DFT results

OFR2 gives Hf2TaRu [No. 123] a mean density of states in a window of roughly ±0.2 eV centred on EF of 0.874 states/eV per atom and an average band velocity magnitude at EF of 4.381 10⁵ m/s.

r2SCAN+SOC gives MgRuAs [No. 129] a ΔEf of -0.46 eV per atom.

LAK predicts that L12 Ni3Fe [No. 221] has a mean density of states in a window of roughly ±0.2 eV centred on EF of 0.525 states/eV per atom, an average band velocity magnitude at EF of 3.890 10⁵ m/s, a spin polarisation in the vicinity of the Fermi level of -55.93 % and a largest atomic spin magnetic moment of 3.306 Bohr magnetons. Experiment gives it an ordered moment of 3 μB (for Fe, ordered alloy, approximate value, neutron scattering).

r2SCAN+D3(BJ) predicts that VSnS2Se2 [No. 164] has a mean atomic volume of 21.8 Å3/atom.

r²SCAN predicts that LaTlSTe [No. 160] has a frequency of the highest optical mode at Γ in the computed cell of 212.9 cm-1.

MACE-MPA-0 (machine-learned potential) predicts that Sc4Si3GeO14 [No. 6] has a B0 of 111 GPa.

PET-MAD-S 1.6 (machine-learned potential) gives AgTi5 [No. 187] a Hill shear modulus of 19.52 GPa, a polycrystalline Young's modulus (Hill) of 54.88 GPa, a second-order elastic constant C11 of 127.7 GPa, a second-order elastic constant C12 of 105.8 GPa, a second-order elastic constant C13 of 56.87 GPa and a second-order elastic constant C33 of 181.0 GPa.

r²SCAN predicts that ZrV3CN3 [No. 38] has a mean density of states in a window of roughly ±0.2 eV centred on EF of 0.407 states/eV per atom.

GGA-PBEsol gives LaTi5Al4 [No. 123] (at the lattice parameters of LaSc5Al4) a mean density of states in a window of roughly ±0.2 eV centred on EF of 1.422 states/eV per atom, a spin polarisation in the vicinity of the Fermi level of 6.95 % and a largest atomic spin magnetic moment of 0.729 Bohr magnetons.

PET-MAD-S 1.6 (machine-learned potential) predicts that Ga3AlBN5 [No. 160] has a Hill shear modulus of 71.04 GPa, a polycrystalline Young's modulus (Hill) of 191.5 GPa, a second-order elastic constant C11 of 282.9 GPa, a second-order elastic constant C12 of 222.4 GPa, a second-order elastic constant C13 of 96.28 GPa and a second-order elastic constant C33 of 502.6 GPa.

BEEF-vdW gives Cs2AgCl7 [No. 139] (+2.4% uniaxial strain parallel to [001]) a mean atomic volume of 34.9 Å3/atom.

HSE gives WMoSn [No. 139] (ε_biax = +1% in the (001) plane) a calculated VBM–CBM gap of 0.00 eV.

SevenNet-l3i5 (machine-learned potential) gives Pb3CdTe4 [No. 47] a Debye temperature ΘD from the average sound velocity of 164.5 K.

r²SCAN predicts that Hf2Ge [No. 140] (+4.5% uniaxial strain parallel to [100]) has a unit-cell parameter c of 5.235 Å, a ρ_calc of 12.08 g/cc, a mean nearest-neighbour distance of 2.763 Å, a shortest Hf nearest-neighbour distance of 2.836 Å, a d_max from Hf to its first coordination shell of 3.679 Å and an average transverse strain of -0.944 %. Experimentally, unstrained Hf2Ge (I4/mcm) has c = 5.296 Å (polycrystal, powder X-ray diffraction).

r²SCAN gives MgNi2Sb [No. 71] an a of 4.318 Å, a b of 4.327 Å, a unit-cell parameter c of 6.105 Å, a ρ_calc of 7.670 g/cc, a mean nearest-neighbour distance of 2.644 Å and a mean Ni–neighbor distance (8 nearest neighbors) of 2.646 Å.

GGA-PBEsol predicts that TiCuZnSn [Pmmm] has a B0 of 120 GPa.